First-principles data

| Formula | Symmetry | Theory | Remark | top zone-centre optical mode [cm^-1] | experiment |
|---|---|---|---|---|---|
| β-NaN₃ | - | DFT (r2SCAN) | without LO-TO splitting | 2195 | - |
| tetragonal HgNa₂O₂ | I4/mmm, no. 139 | DFT (r2SCAN) | without LO-TO splitting | 632 | - |
| monoclinic CaCuSe₂O₆ | C2/c, no. 15 | DFT (r2SCAN) | without LO-TO splitting | 869 | - |
| 4H-NbSe2 | P-6m2 | r2SCAN+rVV10 | without LO-TO splitting | 301 | - |
| monoclinic Cs₂GeSe₃ | C2/m, no. 12 | r2SCAN+rVV10 | without LO-TO splitting | 314 | - |
| La2ScCrS6 | P21/c | DFT (r2SCAN) | without LO-TO splitting | 359 | - |
| hexagonal ZrRh₂Ba₃O₉ | P6₃/mmc, no. 194 | DFT (r2SCAN) | without LO-TO splitting | 788 | - |
| BaSr2WO6 | P21/c | DFT (r2SCAN) | has imaginary modes; without LO-TO splitting | 785 | - |
| monoclinic V₂MnAgO₇ | C2, no. 5 | r2SCAN+U | without LO-TO splitting | 896 | - |
| C3H4LiN7O | P-1 | r2SCAN+rVV10 | without LO-TO splitting | 3206 | - |
| monoclinic Sr₂SiS₄ | P2₁/m, no. 11 | DFT (r2SCAN) | has imaginary modes; without LO-TO splitting | 544 | - |
| CaC2-type BaO₂ | - | DFT (r2SCAN) | without LO-TO splitting | 908 | highest zone-centre phonon 843 cm⁻¹ (powder, Raman) |
| orthorhombic PdCuRbF₅ | Pnma, no. 62 | DFT (r2SCAN) | without LO-TO splitting | 552 | - |
| orthorhombic VTi₂O₆ | Pnnm, no. 58 | r2SCAN+U | without LO-TO splitting | 822 | - |
| rhombohedral Al₂SrSb₂ | R3̄m, no. 166 | r2SCAN+rVV10 | without LO-TO splitting | 409 | - |
| In2Si2O7 | Fd-3m | DFT (r2SCAN) | without LO-TO splitting | 844 | In2Si2O7 (C2/m): highest zone-centre phonon 1175 cm⁻¹ (infrared spectroscopy) |